CoNi4Al5 in Cmmm
functional: BLYP
electronic density of states near the Fermi level (within about 0.4 eV): 0.481 states/eV per atom
spin polarization P close to the Fermi level: 0.36 %
maximum atom-resolved spin moment: 0.244 Bohr magnetons

RbLuOS in R3m, rhombohedral, (11$\bar{2}$0) face, 7.4 Å film
functional: HSE06@PBE
calculated minimum direct energy gap: 3.443 eV

TaWN$_{2}$ in P3m1, trigonal, neutral missing nitrogen atom (next to 4 W), under +0.8% of biaxial strain in the (0001) plane, 32-atom cell, from the pure elements
functional: PBE
E$_{f}$: 0.5 eV

Y$_{3}$ScGaInN$_{6}$ in Cm, monoclinic
functional: PET-MAD-S 1.6 (machine-learned potential)
remark: doubtful: the cell and its end members may not have kept one structure
ΔE$_{mix}$ vs. Cm Y$_{3}$Sc$_{2}$InN$_{6}$ and Cm Y$_{3}$Ga$_{2}$InN$_{6}$: 8.177 meV/atom

L12 YPt$_{3}$ in Pm$\bar{3}$m, cubic, nickel substitutional on platinum, 1 in 24
functional: r2SCAN
remark: doubtful: it includes the strain energy of another functional's geometry
substitution energy E$_{sub}$: 1.0 eV

HP3-SiS$_{2}$, (110) face, 13.4 Å film
functional: HSE06
ionization potential (IP): 7.5 eV

Pb3SSe2 in P-3m1, (11-20) surface, 8.7 Å film
functional: PBE
CBM depth below vacuum: 3.5 eV

bcc Ta, (110) face, 7.0 Å film
functional: PBE
surface energy σ: 2.4 J/m^2
experiment: Ta (bcc, Im-3m): mean surface energy 2.8 J/m²

MgTa$_{2}$O$_{6}$ in Pmn2$_{1}$, orthorhombic, (010) face, 11.0 Å film
functional: HSE06@PBE
calculated minimum direct energy gap: 5.452 eV
experiment: MgTa2O6 (P42/mnm): optical gap 4.28 eV (at an unstated temperature, from the absorption edge in transmission, on a single crystal)

Si$_{3}$C in P3m1, trigonal, (11$\bar{2}$0) face, 8.4 Å film
functional: Tersoff (force field)
surface energy σ: 0.8 J/m^2

GaBP$_{2}$ in R3m, rhombohedral, neutral gallium on the phosphorus site (next to 3 B and 1 Ga), under +1.6% of biaxial strain in the (0001) plane ({111} on the underlying cubic axes), 28-atom cell, from the pure elements
functional: PBE
E$_{f}$: 1.6 eV

ScHf$_{3}$, (0001)-cut slab, about 10 Å thick, with Zr for the outermost Hf
functional: PBEsol
work function: 4.2 eV

zinc-blende ZnS in F$\bar{4}$3m, cubic
functional: Stillinger-Weber (force field)
bulk modulus: 79 GPa
experiment: bulk modulus 77.1 GPa (cubic)

HfPtSSe$_{3}$ in Cm, monoclinic
functional: LDA
remark: doubtful: it includes the strain energy of another functional's geometry
E$_{f}$: -0.9 eV atom⁻¹

2H Cu$_{3}$Al martensite
functional: PBE+D3
electronic density of states near the Fermi level (within about 0.4 eV): 0.301 states/eV per atom

Zn$_{2}$SeTe in P3m1, trigonal
functional: LAK
hole eff. mass (directional harmonic avg.): 0.306 m_0